DFT results

[optB88-vdW] (110)-oriented TiSnS2Se2 surface in Imm2, #44, t_film = 10.2 Å (remark: doubtful: it includes the strain energy of another functional's geometry): surface energy = 0.4 J/m²
[PBEsol] PtPd6Ag2 in C2/m: density of states within about 0.2 eV of the Fermi level = 1.451 states/eV per atom, shear modulus (Hill average) = 57.04 GPa, Young's modulus (Hill average) = 155.5 GPa, Poisson's ratio (Hill average) = 0.363, longitudinal speed of sound in a polycrystal = 4.531 km/s, transverse speed of sound in a polycrystal = 2.102 km/s
[r²SCAN] Ti4FeCoIn2 in P-1, #2: density of states within about 0.4 eV of the Fermi level = 0.802 states/eV per atom, energy of mixing from Ti2CoIn and Ti2FeIn in the C2/m structure = 5.321 meV/atom
[HSE06] Rb4K4Ag4As3P in Cm, #8: volume = 32 Å³ per atom
[r²SCAN] (11-20)-oriented Ga4BP4Sb surface in R3m, #160, t_film = 5.7 Å: work function = 4.7 eV
[HSE06] InGa5P2As4 in Cm, #8: calculated widest gap near the Fermi level = 1.397 eV, calculated gap between filled and empty levels = 1.397 eV
[optB88-vdW] (001)-oriented B19 MoRh surface in Pmma, #51, t_film = 19.1 Å: work function = 5.2 eV
[PET-OMAD-S (machine-learned potential)] TiNbWAl in F-43m, #216, neutral titanium on the tungsten site (Ti_{W}), 32-site supercell, all Δμ = 0 relative to the elemental phases: formation energy = 0.3 eV
[PBEsol] La2NiSb in Pnma, (010) surface, 9.0 Å film: work function = 3.1 eV
[optPBE-vdW] (111)-oriented Ni8N surface in Fm-3m, #225, t_film = 16.4 Å: magnetic moment = 0.3 μB per atom
[PBEsol] Pt6Ni5Al in C2/m (remark: without LO-TO splitting): highest zone-center phonon = 320 cm⁻¹
[r²SCAN+rVV10] NiV2F12 in P-1, #2: volume = 12 Å³ per atom
[SCAN+rVV10] MgRh3Zn2O8 in R-3m, #166, neutral magnesium on the rhodium site (Mg_{Rh}), 28-site supercell, all Δμ = 0 relative to the elemental phases (remark: doubtful: it includes the strain energy of another functional's geometry): formation energy = -3.3 eV
[r²SCAN+rVV10] Fe2Ni5 in C2/c, (100) surface, 10.9 Å film: magnetic moment = 1.4 μB per atom
[HISS] (100)-oriented CoPdNi surface in C2/m, #12, t_film = 15.9 Å: calculated band gap = 0.0 eV
[MS1] Y2CrAgC in P4/mmm, #123, zirconium on the yttrium site (Zr_{Y}), 1 of 12 replaced: density of states within about 0.4 eV of the Fermi level = 0.456 states/eV per atom, spin polarisation near the Fermi level = -10.19 %, net spin moment of the cell = 15.32 μB, largest spin moment on one atom = 2.887 μB
[r²SCAN] cubic WSnO4: lattice constant a = 7.348 Å; vs observed: a = 7.299 Å
[PET-MAD-S 1.6 (machine-learned potential)] Ca2Pt2GaSn3 in Cm, #8: volume = 22 Å³ per atom
[r²SCAN] (100)-oriented Cd2OSe surface in Cmc2_1, #36, t_film = 9.3 Å: electron affinity = 4.6 eV
[HISS] SrLaPt2P2 in P-3m1, #164: density of states within about 0.2 eV of the Fermi level = 0.165 states/eV per atom
[MS-PBEl] HfZr7Si8 in Cm: density of states within about 0.4 eV of the Fermi level = 0.295 states/eV per atom
[HSEsol] BaO in P63/mmc, (10-10) surface, 7.8 Å film: calculated band gap = 2.7 eV; vs observed: bulk BaO (phase not stated): band gap = 3.98 eV (2 K, direct, at X)
[HSE06] (110)-oriented HfNbMnCo surface in F-43m, #216, t_film = 8.7 Å (remark: doubtful: it includes the strain energy of another functional's geometry): surface energy = 1.8 J/m²
[LDA] (110)-oriented Ir2AuZn3 surface in P4/mmm, #123, t_film = 8.7 Å: work function = 5.3 eV